How well do first-principles methods describe herbertsmithite (Cu3Zn(OH)6Cl2)?

Volume
- expt.: 10.54 Å³/atom (diffraction)
- expt.: 10.51 Å³/atom (130 K, diffraction)
- calculated, r²SCAN+U: 10.52 Å³/atom
- calculated, r²SCAN: 10.5 Å³/atom
- calculated, r²SCAN+rVV10: 10.35 Å³/atom

Curie-Weiss temperature
- expt.: -300 K (herbertsmithite, approximate value)
- calculated, r²SCAN+U: -102 K